Sn3PtS8 [R-3m], +0.8% biaxial strain in the (0001) plane | DFT (PBEsol) (remark: without LO-TO splitting) | highest optical phonon frequency at Γ: 337 cm-1
hexagonal Mg₂Ni, -1.2% biaxial strain in the (11-20) plane | DFT (PBE) | a: 5.163 Å | c lattice constant: 13.04 Å | volumetric mass density: 3.516 g/cm³ | avg. NN distance r_NN: 2.630 Å | minimum first-shell coordination distance d_min of Mg: 2.627 Å | maximum distance from Mg to its first-shell neighbors: 3.393 Å [expt.: unstrained Mg2Ni (Mg2Ni type, P6222): density 3.46 g/cm³; unstrained Mg2Ni (P6222): a = 5.216, c = 13.2 Å]
Fe₂Ni [P-3m1] | DFT (PBE) | a: 2.522 Å | c lattice constant: 6.272 Å | volumetric mass density: 8.192 g/cm³ | avg. NN distance r_NN: 2.521 Å | minimum first-shell coordination distance d_min of Ni: 2.521 Å | maximum distance from Ni to its first-shell neighbors: 2.522 Å
wolframite indium orthoniobate, +5.4% shear strain between [001] and [010] | HSE06@PBE | theoretical energy gap: 4.93 eV
CdAuP₃ [C2/m], -1% biaxial strain in the (010) plane | SevenNet-0 (machine-learned potential) | cell volume per atom: 20.3 Å³/atom
Ba₃SrTe₄ [Pm-3m], +2% uniaxial strain along [110] | DFT (PBEsol) | theoretical energy gap: 1.45 eV
VGe₃ [Pm-3n] | DFT (LDA) (remark: doubtful) | spin polarization near the Fermi level: -36.71 %
ThGa [Cmcm], on the lattice of ThAl | DFT (LDA) | theoretical energy gap: 0.00 eV
wurtzite gallium(III) arsenide [P6₃mc] | PET-OMat-S (machine-learned potential) | cell volume per atom: 23.8 Å³/atom [expt.: GaAs (F-43m): volume 22.59 Å³/atom (diffraction)]
Pb3Si3N8 [C2] | PET-OMat-S (machine-learned potential) | bulk modulus B: 128 GPa
zinc-blende germanium carbide, -1% biaxial strain in the (001) plane | DFT (PBEsol) | elastic strain energy: 2.816 meV per atom | ⟨σ_∥⟩ (tension positive): -3.750 GPa
Zn₂SmNd [Fm-3m] | PET-OMat-S (machine-learned potential) | cell volume per atom: 24.5 Å³/atom
Zr₃Tl [Pm-3n] | SevenNet-0 (machine-learned potential) | formation energy per atom: -0.07 eV per atom
La₂CoSnO₆ [Fm-3m], at 10 GPa | PBEsol+U | density of states within about 0.2 eV of the Fermi energy: 0.512 states/eV per atom | spin polarization near the Fermi level: -99.93 % | max. atomic spin moment m_s: 2.714 Bohr magnetons
PbMg5S3Se3 [Cm], at 8 GPa | DFT (r2SCAN) | theoretical E_g (direct): 2.302 eV
Zr6VTe2 [P-62m] | RPBE | theoretical energy gap: 0.00 eV
YAgSTe [Pmm2] | DFT (PBEsol) | bulk modulus B: 50 GPa
Mg₅ZnO₆ [Cmmm] | HSE06@PBE | theoretical E_g (direct): 5.307 eV
gallium monosulfide [R3m] | PET-OMAD-S (machine-learned potential) (remark: doubtful: it includes the strain energy of another functional's geometry) | formation energy per atom: -0.66 eV per atom [expt.: GaS (P63/mmc): formation enthalpy -46.4 kcal/mol (298 K, combustion calorimetry)]
Sc₄AlGaN₆ [C2], on the lattice of Sc4AlInN6 | DFT (PBE) (remark: doubtful) | m_e*: 0.38 mₑ
Ge₅C₃ [P3m1], at 4 GPa | DFT (r2SCAN) | theoretical energy gap: 0.00 eV
WGe₂SiO₈ [Immm], -1.2% biaxial strain in the (001) plane | DFT (PBE) | a: 5.895 Å | length of lattice vector b: 6.202 Å | c lattice constant: 6.392 Å | volumetric mass density: 6.894 g/cm³ | avg. NN distance r_NN: 1.864 Å | minimum first-shell coordination distance d_min of O: 1.774 Å
Co2Pt2VGe [P-6m2] | MACE-MPA-0 (machine-learned potential) (remark: without LO-TO splitting) | highest optical phonon frequency at Γ: 236 cm-1
Cd4HgSe5 [I-4m2], +2% biaxial strain in the (100) plane | DFT (r2SCAN) | cell volume per atom: 29.7 Å³/atom
TiSi₂O₆ [C222] | DFT (PBE) (remark: doubtful) | m_e*: 3.05 mₑ
scandium orthoarsenate [I-4] | PBEsol0 | theoretical E_g (direct): 7.301 eV
perovskite RbMnF3 [Pm-3m] | MACE-MPA-0 (machine-learned potential) (remark: not the ground state) | bulk modulus B: 54 GPa [expt.: bulk modulus 68 GPa (cubic perovskite, adiabatic)]
MnCu2 [Pnma] | SevenNet-0 (machine-learned potential) (remark: doubtful: it relaxed to a cell whose proportions differ from the given one's by over 8%) | minimum optical phonon frequency ω_min at the Γ point (imaginary modes negative): 27.97 cm-1
CsNa3Mn2F12 [P-4m2] | DFT (r2SCAN) | max. atomic spin moment m_s: 2.820 Bohr magnetons
Ag3Cu3Sn2 [Pm], -1.5% biaxial strain in the (001) plane | revPBE | theoretical energy gap: 0.00 eV
Y12Fe6Pb [Im-3] | DFT (PBE) | a: 9.774 Å
CoAg₂Cu [P-6m2] | WC | magnetization M: 0.45 μB/atom